Simulation summary

Within LDA, an InGaNAs(11-20) slab in R3m, #160 (5.7 Å thick) is found to have a calculated energy gap of 0.23 eV.
Within LDA, HfZr2TiO8 in P-42m, #111 is found to have a calculated energy gap of 3.44 eV.
Within PBE0@PBE, yttrium niobate in P2/c, #13 is found to have a calculated energy gap of 6.11 eV. As measured, YNbO4 (C2/c) has a band gap of 4.4 eV (transmittance).
A free-standing 2D crystal of MoSSe in P-3m1, #164 (2-layer-thick film) was studied in HSE06, where its calculated energy gap equals 1.78 eV. When MoSSe (P3m1) is measured, the band gap is 1.96 eV (film, 1 layer, 13 K, scanning tunnelling spectroscopy).
Within PBEsol, the (100) surface of CaPd2Si2 in I4/mmm (4.2 Å film) is found to have a calculated energy gap of 0.00 eV.
A thin film exposing the (110) face of BYNO (≈9 Å thick, O → Se substitution at the outermost O sites) was studied in HSE06, where its calculated energy gap equals 0.00 eV.
The (111) surface of Ag3Zn in Pm-3m (6.9 Å film) was studied in vdW-DF, where its calculated energy gap equals 0.00 eV.
Ti3CrN4 in C2/m, #12 was studied in PBEsol, where its calculated energy gap equals 0.00 eV.
Within LDA, a lithium gallium sulfide(100) slab in Pna2_1, #33 (9.8 Å thick) is found to have a calculated energy gap of 2.37 eV. In experiments on LiGaS2 (Pna21), the optical gap is 4.02 eV (at 80 K, from a Tauc plot of absorption, on a single crystal).
an ordered GaAs0.8Sb0.2(100) slab in Imm2, #44 (8.2 Å thick) was studied in HSE06@PBE, where its calculated energy gap equals 1.49 eV.
Within HSE06@PBE, RbKH2In2B2P4O18 in P1 is found to have a calculated energy gap of 5.94 eV.
Within PBEsol, In4PAs2Sb in Cmmm is found to have a calculated energy gap of 0.00 eV.
Within PBE, monoclinic gallium sesquisulfide is found to have a calculated energy gap of 1.74 eV. Measurements on it find a band gap of 3.2 eV.
Within PW91, a C54 titanium digermanide(100) slab in Fddd, #70 (6.3 Å thick) is found to have a calculated energy gap of 0.00 eV. Experiment gives bulk TiGe2 (Fddd) a band gap of 0 eV (metallic, no gap).
Te2GeO6 in P2_1/c, #14 was studied in PBE+D3, where its calculated energy gap equals 3.59 eV.
Within PBE0@PBE, zinc-blende aluminium phosphide in F-43m, #216 is found to have a calculated energy gap of 2.94 eV. Experiment gives it a band gap of 2.42 eV (cubic).